Compound & Space group & Case & Theory & Remark & Result & expt. \\
\hline
AlGe$_2$Te & #164 & carriers: both & HSE06 with spin-orbit coupling where it matters, over all directions & - & mean electron mass 0.16 m_e & - \\
Al$_2$MgSb$_4$Sn & #82 & - & r2SCAN+rVV10 & - & energy of formation -0.20 eV/atom & - \\
orthorhombic copper(II) tantalate & #47 & - & r2SCAN+U & - & volume 11.8 Å³/atom & - \\
monoclinic wolframite scandium niobate & - & - & HSE06 & - & computed band gap 5.13 eV & band gap 4.8 eV (monoclinic wolframite-type, powder, UV-vis diffuse reflectance) \\
GaHg$_2$Mg$_5$ & #140 & (321) face & r2SCAN & - & surface energy 0.71 J/m2 & - \\
BaGa$_2$S$_6$Si & #1 & (100) face & r2SCAN & may be polar & surface energy 0.54 J/m2 & - \\
IrPTe & #198 & temperature: 300 & r2SCAN & - & lattice thermal conductivity in its best direction at 300 K by the Boltzmann equation in r2SCAN 36.31 W/(m K); mean lattice thermal conductivity with one isotope of each element at 300 K by the Boltzmann equation in r2SCAN 39.07 W/(m K); share of the heat-carrying phonons' scattering that is by four-phonon collisions at 300 K by the Boltzmann equation in r2SCAN 4.4 %; free path beyond which half of the heat is carried at 300 K by the Boltzmann equation in r2SCAN 166.5 nm; lattice thermal conductivity along a at 300 K by the Boltzmann equation in r2SCAN 36.31 W/(m K); lattice thermal conductivity along b at 300 K by the Boltzmann equation in r2SCAN 36.31 W/(m K) & - \\
sulvanite-type copper tantalum telluride & - & temperature: 900, bands: hse06, carriers: electrons, doping: 19 & phonons at Γ and the response to a field (r2SCAN+rVV10) & - & static permittivity, as AMSET was given it 9.2; polar phonon's effective energy 17 meV & - \\
(NO)(PF6) & Pc & - & r2SCAN+rVV10 & - & volume 11.5 Å³/atom & - \\
Ca$_2$O$_{16}$Zr$_7$ & #1 & - & r2SCAN & - & electronic permittivity 4.56; lowest optical vibration at Γ 109 cm⁻¹; highest vibration at Γ, with the longitudinal shift 779 cm⁻¹; mean frequency of the polar vibrations 247 cm⁻¹ & - \\
Bi$_{12}$Br$_4$LaSr$_{15}$ & #229 & - & r2SCAN & - & phonon-limited resistivity at 300 K 85.7 μΩ cm & - \\
GaGeIr & #99 & - & r2SCAN & - & volume 16.2 Å³/atom & - \\
NaZrSe2 & I41/amd & - & r2SCAN & - & width of the hyperbolic range of photon energy 0.24 eV; chroma C* 9; lightness L* 50; redness a* 1; yellowness b* -9; least plasma energy over polarisations 1.74 eV & - \\
AgBaP & #194 & - & r2SCAN+rVV10 & - & density 5.95 g/cm³; energy above competing phases -63 meV/atom; cohesive energy 3.87 eV/atom & - \\
BiO$_3$Sm & #148 & carriers: electrons & a thermal average over PBEsol's bands (fitted to HSE06's) & - & electrons' conductivity mass on HSE06's bands 0.645 mₑ & - \\
CsSe$_3$YZn & #63 & - & r2SCAN+rVV10 & - & net moment 0.00 μB/atom & - \\
B$_2$BeN$_2$ & #156 & - & r2SCAN & - & bulk modulus 284 GPa & - \\
perovskite AlNSc$_3$ & - & - & r2SCAN & - & phonon-limited resistivity at 300 K along the best direction in r2SCAN, with any correction for spin-orbit coupling 22.53 μΩ cm & - \\
CaLa$_3$O$_{14}$Rh$_4$ & #166 & - & r2SCAN & the magnetic order is undecided & largest atomic moment 0.66 μB; magnetisation 0.21 T; size of the spin polarisation at Fermi level 99 %; lead of parallel spins over the best other order -1 meV per magnetic atom & - \\
CaS$_{12}$V$_2$W$_4$ & #162 & - & r2SCAN+rVV10 & - & net moment 0.00 μB/atom & - \\
CuMnRe$_2$Si$_5$ & #44 & - & r2SCAN & - & shear modulus 170 GPa; Young's modulus 413 GPa & - \\
In$_4$Se$_5$ & #5 & temperature: 600, bands: hse06, carriers: electrons, doping: 19 & perturbation theory (r2SCAN) & - & electronic permittivity, as AMSET was given it 7.9 & - \\
Nb$_3$SeTe$_7$W & #160 & - & optB86b-vdW & - & density 7.77 g/cm³; energy above competing phases 55 meV/atom; states at Fermi level 0.89 per eV per atom & - \\
magnesium germanium nitride & #122 & temperature: 300, grain: 20 & r2SCAN+rVV10 & - & lattice thermal conductivity along c at 300 K by the Boltzmann equation in r2SCAN 72.48 W/(m K) & - \\